HSE06 run on rutile GeO2 finished: computed band-gap energy = 3.16 eV [lab value: band gap = 4.6 eV (rutile, single crystal, spectroscopic ellipsometry)]
HSE06@PBE run on AlB4N3As2 (Cm) finished: computed band-gap energy = 1.22 eV
GW (G0W0@PBEsol) run on ferruccite (NaBF4) finished: computed band-gap energy = 12.62 eV
B3LYP run on La2TaNbO8 (#5), constrained to the Y2TaNbO8 lattice finished: computed band-gap energy = 5.64 eV
PBEsol run on CoPtNi2Al4 (I4/mmm), -1% biaxial strain in the (001) plane finished: computed band-gap energy = 0.00 eV
HSE06@PBE run on CsTaS3 (#186), -2% biaxial strain parallel to (0001) finished: computed band-gap energy = 1.25 eV
GW (G0W0@PBE) run on Mg3PAs (Cmme), +2.4% uniaxial strain along [001] finished: computed band-gap energy = 0.94 eV
RPBE run on tetragonal BaTiO3 (#99), +1% axial strain in the [001] direction finished: computed band-gap energy = 1.87 eV [lab value: unstrained BaTiO3 (P4mm): band gap = 3.4 eV]
HSEsol run on HfSiC2 (#156) finished: computed band-gap energy = 1.78 eV
PBE0@PBE run on CsRbMg2Cl6 (#187), -2% biaxial strain parallel to (0001) finished: computed band-gap energy = 7.18 eV
GFN1-xTB (tight binding) run on Mo3ReS8 (#25), +1.6% biaxial (010) strain at constant perpendicular cell length (remark: doubtful: it relaxed to a cell whose proportions differ from the given one's by over 8%) finished: computed band-gap energy = 0.00 eV
PBEsol run on Ru2PtNiGe4 (#6), -1% axial strain in the [100] direction finished: computed band-gap energy = 0.00 eV
PBE0@PBE run on α-HfNBr finished: computed band-gap energy = 3.98 eV
PBE run on Si8C7Ge (#6), -1% biaxial strain parallel to (100) finished: computed band-gap energy = 0.00 eV
LDA run on Mn2SnMoO7 (#8), +1% biaxial strain parallel to (001) finished: computed band-gap energy = 0.28 eV
PBE0@PBE run on SnMgO2 (P21/m) finished: computed band-gap energy = 3.24 eV